[vdW-DF-cx] monoclinic WMo₂Se₃Te₃ [Cm, monoclinic], ultrathin sheet, 1-layer slab: harmonic mean of the directional hole effective masses = 0.636 m_0
[HSE12] beta-PtO2 [Pnnm], (110) surface, 6.4 Å film: theoretical band-gap energy = 1.1 eV [observed: PtO2 (P-3m1): band gap = 1.8 eV (nanostructure, quoted from Jin et al.)]
[HSE06 hybrid DFT] L1₂-ordered Pt₃Ag, substitutional Zr impurity at the Pt site, on 1 of 24 sublattice sites (remark: doubtful): substitutional energy = -3.9 eV
[DFT (PBEsol)] chalcopyrite CdGeAs2 [I-42d], Ir substituting for Ge, 1 in 8: substitutional energy = 1.1 eV
[vdW-DF-C09] monoclinic IrBi₂(001) slab [C2/m, monoclinic], film thickness 11.7 Å: work function = 3.9 eV
[r2SCAN meta-GGA] tetragonal Sn₃Pb₅S₂Se₄Te₂ [I4/mmm, tetragonal]: theoretical band-gap energy = 0.0 eV
[optB88-vdW] Ti2I5Br [Amm2]: volume = 35 Å3/atom
[HISS] monoclinic In₂GaSb₃(110) slab [C2/m, monoclinic], film thickness 8.6 Å (remark: doubtful: it includes the strain energy of another functional's geometry): surface energy σ = 0.5 J/m²
[r²SCAN+SOC] tetragonal Nb₈Au(100) slab [I4/mmm, tetragonal], film thickness 14.5 Å: N(E) within ~0.2 eV of E_F = 1.063 states/eV per atom
[SevenNet-l3i5 (machine-learned potential)] rhombohedral CoCuAl₃(112̄0) slab [R3m, rhombohedral], film thickness 6.8 Å: surface energy σ = 1.1 J/m²
[PBEsol+D3(BJ)] rhombohedral BaSrSeTe(112̄0) slab [R3m, rhombohedral], film thickness 11.6 Å: theoretical band-gap energy = 1.4 eV
[r²SCAN+rVV10] Pb4SSe3 [P21/m]: volume = 28 Å3/atom
[MS-B86bl] hexagonal V₂AlN [P6₃/mmc, hexagonal], neutral vacant Al site, vs. pure elements, 32 atoms/cell (remark: doubtful: it includes the strain energy of another functional's geometry): formation energy = 2.6 eV
[DFT (PBEsol)] MgHg2Zn2S5 [R3m], neutral Mg-on-Zn antisite (site 2 of 2), 30-atom cell, from the pure elements: formation energy = -1.3 eV
[r²SCAN+rVV10] LiPoO2Br [P21/m]: volume = 18 Å3/atom
[HSE06 hybrid DFT] Mn4GeS8 [R-3m]: highest spin moment of any atom = 4.323 μB
[r2SCAN meta-GGA] rhombohedral Pd₂NiAu(112̄0) slab [R3̄m, rhombohedral], film thickness 5.5 Å: surface energy σ = 1.6 J/m²
[DFT (PBEsol)] trigonal Hf₂Zr₂CN₃ [P3m1, trigonal], substitutional Bi impurity at the Zr site (next to 6 N), on 1 of 8 sublattice sites: N(E) within ~0.4 eV of E_F = 0.263 states/eV per atom
[r2SCAN meta-GGA] rhombohedral MgHfSn₂(112̄0) slab [R3̄m, rhombohedral], film thickness 8.3 Å: theoretical band-gap energy = 0.0 eV
[HSE12s] monoclinic Sc₂CrC₂ [C2/m, monoclinic], substitutional Co impurity at the Cr site, on 1 of 6 sublattice sites: N(E) within ~0.4 eV of E_F = 0.427 states/eV per atom
[r2SCAN meta-GGA] cubic HfTi₃Ni₄Si₄ [P4̄3m, cubic], neutral vacant Ti site, vs. pure elements, 24 atoms/cell: formation energy = 5.3 eV
[r2SCAN meta-GGA] TiVO₄, thin (110)-oriented layer, film thickness ca. 14 Å, Miller indices {112} in the underlying tetragonal lattice, S substitution at the outermost O positions: electron affinity χ = 5.5 eV
[r2SCAN meta-GGA] monoclinic Mn₂HfZr₂S₈ [C2/m, monoclinic]: heat of formation = -1.6 eV/atom
[r²SCAN+SOC] cubic ZrCuGa [F4̄3m, cubic], substitutional Sc impurity at the Zr site, on 1 of 8 sublattice sites: N(E) within ~0.4 eV of E_F = 0.493 states/eV per atom